DFT results

B2 TiZn (Pm-3m), starting model isostructural with CsCl by GGA-PBE => unit-cell edge length a 3.145 Å, ρ 6.045 g/cm³, mean nearest-neighbour distance 2.724 Å, minimum pair distance r_min around Zn sites 2.724 Å [expt.: a = 3.146 Å (B2 (CsCl type))]
Sc2Bi2S3 (R-3m) by PBE+D3(BJ) => volume per atom 24.3 Å^3/atom
LiBiCr4O8 (I-4m2) by GGA-PBEsol => volume per atom 11.1 Å^3/atom
TaW3S8 (P-6m2) by PBE+D3(BJ) => unit-cell edge length a 3.190 Å, c-axis lattice parameter 24.12 Å, ρ 7.723 g/cm³, mean nearest-neighbour distance 2.422 Å
Sb2TiFeO6 (Pmm2) by GGA-PBE (remark: not the ground state) => net spin moment 0.40 Bohr magnetons per atom
zinc-blende SnC by GGA-PBEsol => volume per atom 15.9 Å^3/atom
rock-salt MgS (Fm-3m) by AM05 => B0 77 GPa [expt.: bulk modulus = 78.9 GPa]
B3 MgO, at the lattice parameters of ZnO by PBEsol+U => B0 120 GPa [expt.: unstrained MgO (periclase, Fm-3m): bulk modulus = 163 GPa]
Y2ScAlO6 (P4/mmm) by WC => calculated Eg 2.37 eV
zinc-blende InP (F-43m), -3% biaxial strain in the (001) plane by SevenNet-0 (machine-learned potential) => volume per atom 25.5 Å^3/atom [expt.: unstrained InP (F-43m): volume = 25.03 Å³/atom (diffraction)]
AuCuO2 (R-3m) by PW91 => DOS near EF (about ±0.2 eV) 0.501 states/eV per atom, mean Fermi velocity ⟨vF⟩ 3.229 10⁵ m/s
CsCl-type RbBr (Pm-3m), uniaxial strain ∥ [110]: +0.75% by GW (G0W0@PBE) => calculated minimum direct band gap 6.634 eV [expt.: unstrained RbBr (rocksalt, Fm-3m): band gap = 7.4 eV]
α-CsCl (Pm-3m), +1.5% biaxial strain in the (001) plane, other dimensions held by GW (G0W0@LDA) => calculated minimum direct band gap 7.683 eV [expt.: unstrained CsCl (Pm-3m): band gap = 8.3 eV]
zinc-blende BP by GGA-PBEsol => volume per atom 11.6 Å^3/atom [expt.: volume = 11.77 Å³/atom (diffraction)]
RuCoSn8 (I-4c2) by SevenNet-0 (machine-learned potential) => B0 65 GPa
RhCo (P3m1) by MACE-MPA-0 (machine-learned potential) => elastic tensor component C44 95.57 GPa, Poisson's ratio (Hill) 0.288, longitudinal sound speed in the polycrystalline material 6.068 km/s, aggregate shear-wave velocity VS 3.312 km/s, ΘD (elastic) 469.1 K
Zr2Co2BiSb (R3m) by GW (G0W0@PBEsol) => calculated Eg 1.18 eV
IrAl3 (Pm-3m) by GGA-PBEsol (remark: doubtful) => mean Fermi velocity ⟨vF⟩ 9.360 10⁵ m/s
Sn2Sb2O7 (P21/c) by MACE-MPA-0 (machine-learned potential) => B0 33 GPa
Sc2InN3 (I4/mmm), uniaxial ε_[110] = +1.5%, ε⊥ = 0 by r²SCAN => mean nearest-neighbour distance 2.237 Å, minimum distance from Sc to its nearest neighbors 2.216 Å, longest Sc bond length in the first coordination shell 2.313 Å
ScGe2SbTe5 (P3m1), uniaxial strain ∥ [11-20]: +1.2% by rev-vdW-DF2 => volume per atom 29.3 Å^3/atom
In2Al2P3Sb (Pm) by r²SCAN+rVV10 => B0 70 GPa
Al2TaNbS8 (C2), -3% biaxial strain parallel to (001) by MACE-MPA-0 (machine-learned potential) => volume per atom 27.0 Å^3/atom
BaMnGe (P4/nmm), -0.8% biaxial strain parallel to (001) by CHGNet 0.3.0 (machine-learned potential) => volume per atom 30.4 Å^3/atom [expt.: unstrained BaMnGe (P4/nmm): volume = 26.93 Å³/atom (diffraction)]